DFT results

## orthorhombic CaTiO3, Cu atom occupying a Ca lattice site, 1 in 8
GW (G0W0 from r2SCAN) results
remark: doubtful
theoretical maximum gap around the Fermi energy: 2.981 eV
measured: undoped CaTiO3 (Pnma): band gap = 3.49 eV

## hexagonal SrZnOTe (P63mc)
r2SCAN results
theoretical maximum gap around the Fermi energy: 2.479 eV
theoretical highest occupied to lowest unoccupied eigenvalue gap: 2.479 eV

## tetragonal CdHgZn2Se4 (P-42m), neutral missing Se atom, 32-atom cell
PBEsol results
theoretical maximum gap around the Fermi energy: 0.993 eV
theoretical highest occupied to lowest unoccupied eigenvalue gap: 0.993 eV

## CdSiP2 (I-42d), Ta substituting for Cd, 1 in 10
PBEsol results
theoretical maximum gap around the Fermi energy: 0.699 eV
theoretical highest occupied to lowest unoccupied eigenvalue gap: 0.000 eV
measured: undoped CdSiP2 (chalcopyrite, I-42d): band gap = 2.2 eV (298 K)

## orthorhombic BiGaO3 (Pnma), neutral Ga on the Bi site, 40-atom cell
HSE06 results
theoretical maximum gap around the Fermi energy: 3.752 eV
theoretical highest occupied to lowest unoccupied eigenvalue gap: 3.752 eV

## trigonal In3Ga5Se6S2 (P3m1)
HSE06+D3(BJ) results
theoretical maximum gap around the Fermi energy: 1.308 eV
theoretical highest occupied to lowest unoccupied eigenvalue gap: 1.308 eV

## Ca3BSbO3 (P63/mmc), Ge substituting for B, 1 in 6
PBEsol results
theoretical maximum gap around the Fermi energy: 1.732 eV
theoretical highest occupied to lowest unoccupied eigenvalue gap: 0.071 eV

## triclinic Li3VOF5 (P1), Sc atom occupying a vanadium lattice site, 1 in 4
DD-RSH-CAM results
remark: doubtful
theoretical maximum gap around the Fermi energy: 5.317 eV

## monoclinic Cs2In2As2O (C2/m), S atom occupying an As lattice site, 1 in 8
PBEsol results
theoretical maximum gap around the Fermi energy: 0.767 eV
theoretical highest occupied to lowest unoccupied eigenvalue gap: 0.000 eV

## monoclinic ZrS3 (P21/m)
LDA results
theoretical maximum gap around the Fermi energy: 1.038 eV
theoretical highest occupied to lowest unoccupied eigenvalue gap: 1.038 eV
measured: optical gap = 2.08 eV (ZrSe3 type, single crystal, indirect exciton gap, E perpendicular to b, optical absorption)

## triclinic HgGa2Se3Te (P1), Ag atom occupying a Hg lattice site, 1 in 5
HSE06 results
theoretical maximum gap around the Fermi energy: 1.267 eV
theoretical highest occupied to lowest unoccupied eigenvalue gap: 0.146 eV
net magnetic moment of the simulation cell (spin only): 1 Bohr magnetons
largest atomic spin magnetic moment: 0.280 Bohr magnetons

## Mg2AgAlS4 (I-42m), Fe substituting for Mg, 1 in 16
HSEsol results
theoretical maximum gap around the Fermi energy: 3.170 eV
theoretical highest occupied to lowest unoccupied eigenvalue gap: 3.170 eV
net magnetic moment of the simulation cell (spin only): 4 Bohr magnetons
largest atomic spin magnetic moment: 3.533 Bohr magnetons

## monoclinic Cd11RuTe12 (C2)
HSE12s results
theoretical maximum gap around the Fermi energy: 0.438 eV
theoretical highest occupied to lowest unoccupied eigenvalue gap: 0.438 eV
largest atomic spin magnetic moment: 1.595 Bohr magnetons

## rhombohedral Si3C (R3), B atom occupying a C lattice site (site 3 of 3), 1 in 12
HSE06 results
theoretical maximum gap around the Fermi energy: 0.918 eV
theoretical highest occupied to lowest unoccupied eigenvalue gap: 0.000 eV

## trigonal Rb2LiCrBr6 (P-3m1)
r2SCAN results
theoretical maximum gap around the Fermi energy: 2.145 eV
theoretical highest occupied to lowest unoccupied eigenvalue gap: 2.145 eV

## monoclinic Ga2S3 (Cc), Na atom occupying a Ga lattice site (site 1 of 2), 6.25% Na
LDA results
theoretical maximum gap around the Fermi energy: 0.748 eV
theoretical highest occupied to lowest unoccupied eigenvalue gap: 0.748 eV
measured: undoped Ga2S3 (monoclinic, Cc): band gap = 3.05 eV (single crystal, 300 K, thermoreflectance)

## HfSi2C3 (P3m1)
TASK results
theoretical maximum gap around the Fermi energy: 1.554 eV
theoretical highest occupied to lowest unoccupied eigenvalue gap: 1.554 eV

## monoclinic CaCr2O6 (C2/m), Sc atom occupying a Ca lattice site, 1 in 4
HSE12 results
theoretical maximum gap around the Fermi energy: 1.351 eV
theoretical highest occupied to lowest unoccupied eigenvalue gap: 0.000 eV
net magnetic moment of the simulation cell (spin only): 9 Bohr magnetons
largest atomic spin magnetic moment: 1.655 Bohr magnetons

## Zn3WN4 (I-42m), As substituting for N, 1 in 16
DD-RSH-CAM results
theoretical maximum gap around the Fermi energy: 2.336 eV
theoretical highest occupied to lowest unoccupied eigenvalue gap: 2.336 eV
measured: undoped Zn3WN4 (Pmn21): band gap = 4.0 eV (powder, diffuse reflectance)

## tetragonal Ti2Pt2GaSb (I-42d), vanadium atom occupying a Ti lattice site, 1 in 8
DD-r2SCANH results
theoretical maximum gap around the Fermi energy: 0.686 eV
theoretical highest occupied to lowest unoccupied eigenvalue gap: 0.686 eV
net magnetic moment of the simulation cell (spin only): 1 Bohr magnetons
largest atomic spin magnetic moment: 1.693 Bohr magnetons

## tetragonal SnGe2N4 (I-42d), neutral missing N atom, 28-atom cell
MS1 results
theoretical maximum gap around the Fermi energy: 0.682 eV
theoretical highest occupied to lowest unoccupied eigenvalue gap: 0.041 eV

## ZnHfN2 (I-42d), S substituting for N, 1 in 16
PBEsol results
theoretical maximum gap around the Fermi energy: 1.854 eV
theoretical highest occupied to lowest unoccupied eigenvalue gap: 0.000 eV

## chalcopyrite CdSiAs2, W atom occupying a Cd lattice site, 1 in 8
r2SCAN+rVV10 results
theoretical maximum gap around the Fermi energy: 0.491 eV
theoretical highest occupied to lowest unoccupied eigenvalue gap: 0.342 eV
measured: undoped CdSiAs2 (I-42d): band gap = 1.6 eV

## ZrNbSe4, Bi substituting for Zr in a sheet, 1 in 6
HSE06 results
theoretical maximum gap around the Fermi energy: 0.451 eV
theoretical highest occupied to lowest unoccupied eigenvalue gap: 0.000 eV

## rhombohedral La2PoH4 (R-3m), Bi atom occupying a Po lattice site, 1 in 4
BEEF-vdW results
theoretical maximum gap around the Fermi energy: 0.974 eV
theoretical highest occupied to lowest unoccupied eigenvalue gap: 0.000 eV

## tetragonal Cs2V5O13 (I4mm), S atom occupying an O lattice site (site 4 of 4), 1 in 26
r2SCAN+D3(BJ) results
remark: doubtful
theoretical maximum gap around the Fermi energy: 1.224 eV

## trigonal Mg3HgZn2Te6 (P3m1), neutral missing Te atom (site 3 of 6), 36-atom cell
N12 results
theoretical maximum gap around the Fermi energy: 0.654 eV
theoretical highest occupied to lowest unoccupied eigenvalue gap: 0.654 eV

## monoclinic ThTa2O7 (C2/m), N atom occupying an O lattice site (site 1 of 7), 1 in 28
HSE06 results
theoretical maximum gap around the Fermi energy: 2.668 eV
theoretical highest occupied to lowest unoccupied eigenvalue gap: 2.668 eV
net magnetic moment of the simulation cell (spin only): 1 Bohr magnetons
largest atomic spin magnetic moment: 0.677 Bohr magnetons

## chalcopyrite CuGaTe2, Ge atom occupying a Ga lattice site, 1 in 8
HSE06 results
theoretical maximum gap around the Fermi energy: 0.258 eV
theoretical highest occupied to lowest unoccupied eigenvalue gap: 0.000 eV
measured: undoped CuGaTe2 (chalcopyrite, I-42d): band gap = 1.23 eV

## hexagonal perovskite Ba5Ta4O15, Pb atom occupying a Ta lattice site (3-fold site), 1 in 4
HSE06 results
theoretical maximum gap around the Fermi energy: 2.301 eV
theoretical highest occupied to lowest unoccupied eigenvalue gap: 0.000 eV
net magnetic moment of the simulation cell (spin only): 1 Bohr magnetons
largest atomic spin magnetic moment: 0.321 Bohr magnetons
measured: undoped Ba5Ta4O15 (layered perovskite type, P-3m1): band gap = 3.9 eV (powder)

## trigonal Ag6Mo2O7F3Cl (P3m1), neutral missing F atom, 38-atom cell
PBEsol results
theoretical maximum gap around the Fermi energy: 1.270 eV
theoretical highest occupied to lowest unoccupied eigenvalue gap: 0.000 eV

## Rb2SiH5F (I4mm)
PBEsol results
theoretical maximum gap around the Fermi energy: 2.670 eV
theoretical highest occupied to lowest unoccupied eigenvalue gap: 2.670 eV